Simulation summary

We ran HSE06 on ordered In0.5Al0.5P0.5As0.5 (#160) (+1% biaxial strain parallel to (0001), zero out-of-plane strain) and found that its calculated lowest direct band-gap energy E_dir is 1.943 eV. We ran HSE06 on CaC2-type SrC2 (ε_biax = -1.5% in the (001) plane) and found that its calculated lowest direct band-gap energy E_dir is 3.733 eV, its strain-induced change in total energy is 3.313 meV atom⁻¹ and its ⟨σ∥⟩ (tension positive) is -1.853 GPa. We ran PBEsol+D3(BJ) on ordered BeSnP1.5Sb0.5 (#5) (lattice fixed to that of Be2Sn2P3As) and found that its calculated lowest direct band-gap energy E_dir is 0.354 eV. We ran LC-ωPBE on InGaAl4P2As4 (Cm) and found that its calculated lowest direct band-gap energy E_dir is 6.937 eV. We ran HSE06 on AlSb (P42/mnm) and found that its calculated lowest direct band-gap energy E_dir is 1.563 eV. When AlSb (F-43m) is measured, the smallest direct gap is 2.3 eV (300 K). When In2Ga4PAs5 (Pmm2) (-3.6% uniaxial strain along [001]) is calculated with PBEsol, the calculated lowest direct band-gap energy E_dir is 0.201 eV. We ran AM05 on AlN (Fm-3m) and found that its calculated lowest direct band-gap energy E_dir is 5.624 eV. When AlN (F-43m) is measured, the smallest direct gap is 5.93 eV (film, spectroscopic ellipsometry). When CdZn5O6 (#157) (lattice fixed to that of MgZn5O6) is calculated with mBJ, the calculated lowest direct band-gap energy E_dir is 2.241 eV. We ran TASK on SrO4Br2 (#68) (lattice fixed to that of SrO4Cl2) and found that its calculated lowest direct band-gap energy E_dir is 2.755 eV. When ordered CaS0.5Se0.5 (#123) (ε_biax = +0.75% in the (001) plane) is calculated with HSE06, the calculated lowest direct band-gap energy E_dir is 3.238 eV. When ordered Mg0.5Cd0.25Zn0.25S (#121) is calculated with HSE06, the calculated lowest direct band-gap energy E_dir is 3.443 eV, the direction-averaged hole mass mh (harmonic mean) is 0.529 m0, the Hill-averaged shear modulus GH is 22.97 GPa, the Young's modulus (Voigt–Reuss–Hill average) is 61.42 GPa, the single-crystal elastic constant C11 is 81.69 GPa and the single-crystal elastic constant C12 is 54.67 GPa. When HfIrBi (#216) (lattice fixed to that of HfCoBi) is calculated with HSE06, the calculated lowest direct band-gap energy E_dir is 1.277 eV. When Cd3Hg2ZnS6 (#156) is calculated with HISS+SOC, the calculated lowest direct band-gap energy E_dir is 1.727 eV and the direction-averaged hole mass mh (harmonic mean) is 0.423 m0. When LuZnPO (R-3m) is calculated with HSE06, the calculated lowest direct band-gap energy E_dir is 1.834 eV. We ran r²SCAN+SOC on FrK2I2Br (#8) and found that its calculated lowest direct band-gap energy E_dir is 3.903 eV. We ran CAM-B3LYP on zinc blende HgTe and found that its calculated lowest direct band-gap energy E_dir is 2.120 eV. Measurements on it find a band gap of 0 eV (a semimetal, at an unstated temperature). When ordered In0.25Al0.75Sb (#25) (uniaxial strain ∥ [100]: +1.6%) is calculated with HSE06, the calculated lowest direct band-gap energy E_dir is 1.535 eV. When SnBr4 (#215) (lattice fixed to that of SnCl4) is calculated with r²SCAN+D3(BJ), the calculated lowest direct band-gap energy E_dir is 1.693 eV. When delafossite CuGaO2 (ε_biax = -0.5% in the (10-10) plane) is calculated with GW (G0W0 from PBEsol), the calculated lowest direct band-gap energy E_dir is 3.159 eV. In the lab, unstrained CuGaO2 (Pna21) shows a band gap of 1.47 eV (powder, diffuse reflectance absorption edge). When Li2SiS3 (#36) (under 4 GPa) is calculated with DSH, the calculated lowest direct band-gap energy E_dir is 5.275 eV. We ran r²SCANh on orthorhombic GeS (#62) (uniaxially strained by +1.6% along [001], zero transverse strain) and found that its calculated lowest direct band-gap energy E_dir is 1.940 eV. Experiment gives unstrained GeS (Pnma) a smallest direct gap of 1.59 eV (single crystal, 295 K, photoreflectance). We ran M08-HX on wurtzite-derived Zn2SbN3 (#36) and found that its calculated lowest direct band-gap energy E_dir is 4.549 eV. Experimentally, Zn2SbN3 (alloy, P63mc) has a band gap of 1.55 eV (film, 4.25 K, near-band-edge photoluminescence). We ran PBEsol+U on V2MoO8 (#35) (+2% biaxial strain parallel to (001), zero out-of-plane strain) and found that its calculated lowest direct band-gap energy E_dir is 1.649 eV. We ran HSE06 on BaSrMgWO6 (#216) (under 5 GPa) and found that its calculated lowest direct band-gap energy E_dir is 4.472 eV. We ran evGW0@PBEsol on Ba4Zr3PbO12 (#229) and found that its calculated lowest direct band-gap energy E_dir is 3.701 eV. We ran PBEsol on FrK3Br4 (#65) (lattice fixed to that of FrRb3Br4) and found that its calculated lowest direct band-gap energy E_dir is 3.872 eV. We ran optB86b-vdW+U on Ba2La2O5 (#12) and found that its calculated lowest direct band-gap energy E_dir is 3.000 eV. When Sr4ZrPb3O12 (#2) (ε_biax = +1.6% in the (010) plane) is calculated with optB88-vdW, the calculated lowest direct band-gap energy E_dir is 1.341 eV. We ran B3PW91 on AgInC4N4 (#215) and found that its calculated lowest direct band-gap energy E_dir is 6.139 eV. When ordered Mg0.25Zn0.75S0.5Se0.5 (#38) is calculated with HSE06, the calculated lowest direct band-gap energy E_dir is 2.882 eV. When RbNaS (#129) (uniaxial strain ∥ [001]: -0.5%) is calculated with PBEsol, the calculated lowest direct band-gap energy E_dir is 2.443 eV. When cubic InN (under 5 GPa) is calculated with HSE06, the calculated lowest direct band-gap energy E_dir is 0.660 eV. In experiments on InN (zincblende, F-43m) at ambient pressure, the band gap is 0.61 eV (direct).